DFT results

We ran DFT (PBEsol) on B2 RuTa (Pm-3m, cubic) and found that its density is 15.12 g/cm3, its mean nearest-neighbor separation is 2.720 Å, its unit-cell edge length a is 3.140 Å and its average Ta-site bond length (8 nearest neighbors) is 2.720 Å. Experimentally, it has a = 3.187 Å (diffraction). Experimentally, RuTa (L1_0, P4/mmm) has a density of 14.83 g/cm³.

We ran PBE+D3(BJ) on Janus SnSSe and found that its single-crystal elastic constant C33 is 31.66 GPa and its single-crystal elastic constant C44 is 11.21 GPa.

We ran DFT (PBE) on tetragonal Sr2TiRuO6 (I4/m, tetragonal) (+1.6% biaxial strain parallel to (001)) and found that its εzz (z normal to the (001) plane) is -1.110 %.

When tetragonal Sr2HfMnO6 (P4/mmm, tetragonal) (Pmmm initial structure) is calculated with AM05, the magnetization M is 0.30 μB per atom.